Calculated properties

Ag3Zn3AlSn (space group Pm) by SevenNet-0 (machine-learned potential) (remark: without LO-TO splitting) -> highest optical phonon frequency at Γ 269 cm-1
ordered Sc0.5In0.5N (space group P4/mmm) by RPBE (remark: without LO-TO splitting) -> highest optical phonon frequency at Γ 481 cm-1
ordered Mg0.5Zn0.5O (space group R-3m), +2% [1-100] uniaxial strain by DFT-PBE (remark: without LO-TO splitting) -> highest optical phonon frequency at Γ 514 cm-1
HfIn3N4 (space group Pm-3m) by DFT-PBEsol (remark: without LO-TO splitting) -> highest optical phonon frequency at Γ 464 cm-1
AuCu3-type YSn3 (space group Pm-3m), -3.6% [111] uniaxial strain by DFT-r2SCAN (remark: without LO-TO splitting) -> highest optical phonon frequency at Γ 163 cm-1
InGaPAs (space group P3m1) by DFT-PBE (remark: without LO-TO splitting) -> highest optical phonon frequency at Γ 305 cm-1
zinc-blende TaC, shear strain of +6.75% between the [001] and [110] directions by DFT-r2SCAN (remark: without LO-TO splitting) -> highest optical phonon frequency at Γ 635 cm-1
NaBiPI (space group R3m) by DFT-PBEsol (remark: without LO-TO splitting) -> highest optical phonon frequency at Γ 261 cm-1
GeC2O6 (space group C222) by MACE-MPA-0 (machine-learned potential) (remark: without LO-TO splitting) -> highest optical phonon frequency at Γ 1123 cm-1
MgSnO2 (space group P3m1) by DFT-PBE (remark: without LO-TO splitting) -> highest optical phonon frequency at Γ 531 cm-1
cubic SrF2 (space group Fm-3m), +1% biaxial strain in the (110) plane by PET-OMat-S (machine-learned potential) (remark: without LO-TO splitting) -> highest optical phonon frequency at Γ 269 cm-1; vs measured: unstrained SrF2 (fluorite, Fm-3m): highest zone-centre phonon = 383 cm⁻¹ (300 K)
ordered Sn0.5Ge0.5 (space group P63mc) by SCAN (remark: without LO-TO splitting) -> highest optical phonon frequency at Γ 237 cm-1
Co3Ni2Si10 (space group I4/mmm) by PET-OMat-S (machine-learned potential) (remark: without LO-TO splitting) -> highest optical phonon frequency at Γ 386 cm-1
B1 ZrN by DFT-r2SCAN (remark: without LO-TO splitting) -> highest optical phonon frequency at Γ 489 cm-1
CuCo6Ni5 (space group P3m1) by PET-OMat-S (machine-learned potential) (remark: without LO-TO splitting) -> highest optical phonon frequency at Γ 289 cm-1
SnPtSe4, two-dimensional structure by DFT (LDA) (remark: without LO-TO splitting) -> highest optical phonon frequency at Γ 241 cm-1
TiO2 (space group P6222), -2% biaxial strain in the (10-10) plane by DFT-PBE (remark: without LO-TO splitting) -> highest optical phonon frequency at Γ 972 cm-1; vs measured: unstrained TiO2 (rutile, P42/mnm): highest zone-centre phonon = 826 cm⁻¹ (Raman-active B2g mode)
Fe2CoPd (space group Pmmm) by SevenNet-0 (machine-learned potential) (remark: doubtful: it relaxed to a cell whose proportions differ from the given one's by over 8%; without LO-TO splitting) -> highest optical phonon frequency at Γ 283 cm-1
ordered Sc0.25Ga0.25Al0.5N (space group Pm), ε_biax = +3% in the (010) plane by DFT-PBEsol (remark: without LO-TO splitting) -> highest optical phonon frequency at Γ 686 cm-1
BP, two-dimensional structure by DFT-PBE (remark: without LO-TO splitting) -> highest optical phonon frequency at Γ 961 cm-1
cubic perovskite RbZnF3 (space group Pm-3m), +1.5% biaxial strain in the (111) plane by r²SCAN+D3(BJ) (remark: without LO-TO splitting) -> highest optical phonon frequency at Γ 370 cm-1
CuSe (space group P4/nmm), +1.6% [110] uniaxial strain by r²SCAN+rVV10 (remark: without LO-TO splitting) -> highest optical phonon frequency at Γ 238 cm-1; vs measured: unstrained CuSe (hexagonal CuSe, P63/mmc): highest zone-centre phonon = 262 cm⁻¹ (powder, micro-Raman spectroscopy)
ZrTe2 (space group P-3m1), ε_biax = +2.25% in the (0001) plane by PBE+D3(BJ) (remark: without LO-TO splitting) -> highest optical phonon frequency at Γ 216 cm-1
Hf3ZrO8 (space group P-42m), -3% uniaxial strain along [001] by DFT-PBEsol (remark: without LO-TO splitting) -> highest optical phonon frequency at Γ 708 cm-1
MoRu (space group P-6m2) by DFT-PBEsol (remark: without LO-TO splitting) -> highest optical phonon frequency at Γ 160 cm-1
ordered H2Mg0.5Zn0.5O2 (space group C2/m) by PET-OMat-S+D3(BJ) (machine-learned potential) (remark: without LO-TO splitting) -> highest optical phonon frequency at Γ 3744 cm-1
PbSi4C5 (space group P3m1) by DFT-PBEsol (remark: without LO-TO splitting) -> highest optical phonon frequency at Γ 910 cm-1
K5RbS6 (space group Amm2) by DFT-PBE (remark: without LO-TO splitting) -> highest optical phonon frequency at Γ 460 cm-1
GaSbSe2Te, two-dimensional structure, ε_biax = +1.5% in plane by DFT (LDA) (remark: without LO-TO splitting) -> highest optical phonon frequency at Γ 214 cm-1
KBiO3 (space group R-3c) by SevenNet-0 (machine-learned potential) (remark: without LO-TO splitting) -> highest optical phonon frequency at Γ 553 cm-1
cubic SrTiO3 (space group Pm-3m) by vdW-DF-C09 (remark: without LO-TO splitting) -> highest optical phonon frequency at Γ 545 cm-1; vs measured: highest zone-centre phonon = 546 cm⁻¹ (cubic perovskite, earlier experimental reports)
RuSi2 (space group Fm-3m) by DFT-PBE (remark: without LO-TO splitting) -> highest optical phonon frequency at Γ 252 cm-1